Calculated properties

AgP₂ (P2₁/c, No. 14), under +1.5% shear between [001] and [010]
functional: SevenNet-0 (machine-learned potential)
remark: without LO-TO splitting
highest zone-center phonon frequency: 345 cm⁻¹

SnHfS₄ (P2/m, No. 10)
functional: r2SCAN+rVV10
remark: without LO-TO splitting
highest zone-center phonon frequency: 334 cm⁻¹

cubic TiPbO₃ (Pm3̄m, No. 221)
functional: PBEsol
remark: without LO-TO splitting
highest zone-center phonon frequency: 486 cm⁻¹
experiment: TiPbO3 (tetragonal perovskite, P4mm): highest zone-centre phonon 626.8 cm⁻¹ (ceramic, 300 K, unpolarised Raman)

InCu₃PdV₃ (P4mm, No. 99)
functional: PET-MAD-S 1.6 (machine-learned potential)
remark: without LO-TO splitting
highest zone-center phonon frequency: 280 cm⁻¹

AgInOS (P3m1)
functional: MACE-MPA-0 (machine-learned potential)
remark: doubtful: it relaxed to a cell whose proportions differ from the given one's by over 8%; without LO-TO splitting
highest zone-center phonon frequency: 324 cm⁻¹

CsCl-type AlFe, uniaxial [001] strain of +1%
functional: PBEsol
remark: without LO-TO splitting
highest zone-center phonon frequency: 360 cm⁻¹

IrTiSr₂S₆ (I4/m, No. 87)
functional: MACE-MPA-0 (machine-learned potential)
remark: without LO-TO splitting
highest zone-center phonon frequency: 387 cm⁻¹

CuPtTa₂ (P4/mmm, No. 123)
functional: SevenNet-l3i5 (machine-learned potential)
remark: without LO-TO splitting
highest zone-center phonon frequency: 182 cm⁻¹

LiAgH3 (R3c)
functional: PET-MAD-S 1.6 (machine-learned potential)
remark: without LO-TO splitting
highest zone-center phonon frequency: 1405 cm⁻¹

rocksalt InN (Fm3̄m, No. 225)
functional: WC
remark: without LO-TO splitting
highest zone-center phonon frequency: 269 cm⁻¹
experiment: InN (F-43m): highest zone-centre phonon 457 cm⁻¹ (film, Raman scattering)

CuCa2GaSe4 (I-42m)
functional: PBEsol+D3(BJ)
remark: without LO-TO splitting
highest zone-center phonon frequency: 257 cm⁻¹

InGaP2 (P3m1)
functional: r2SCAN
remark: without LO-TO splitting
highest zone-center phonon frequency: 372 cm⁻¹
experiment: InGaP2 (alloy, F-43m): highest zone-centre phonon 372 cm⁻¹ (infrared transmission)

NaIO₂F₂ (Cmcm, No. 63), +2.4% biaxial strain parallel to (010), zero out-of-plane strain
functional: PBEsol
remark: without LO-TO splitting
highest zone-center phonon frequency: 831 cm⁻¹

Pb2OS (P-4m2)
functional: LDA
remark: without LO-TO splitting
highest zone-center phonon frequency: 244 cm⁻¹

α-Ti (P63/mmc), +2.4% biaxial strain in the (0001) plane
functional: GFN1-xTB (tight binding)
remark: without LO-TO splitting
highest zone-center phonon frequency: 305 cm⁻¹

LaYO3 (P-3m1), +1.2% biaxial strain in the (0001) plane
functional: LDA
remark: without LO-TO splitting
highest zone-center phonon frequency: 555 cm⁻¹